ZnSiN₂ [R3m]
functional: DFT (r2SCAN)
remark: doubtful: it includes the strain energy of another functional's geometry
formation energy from the elements: -0.67 eV atom⁻¹

fcc Ag, +3% shear deformation between [001] and [110]
functional: DFT (PBEsol)
e-ph coupling constant: 0.122
mean free path l_e of conduction electrons at 300 K: 52.49 nm
lab value: unstrained Ag (Fm-3m): electron–phonon coupling constant = 0.13 (recommended thermodynamic lambda)

B4 MgSe
functional: DFT (LDA)
volume: 25.3 Å³ per atom

Pd [Fm3̄m], under biaxial strain of +0.75% in the (001) plane
functional: PET-MAD-S 1.6 (machine-learned potential)
volume: 14.9 Å³ per atom
lab value: unstrained Pd (Fm-3m): volume = 14.75 Å³/atom (diffraction)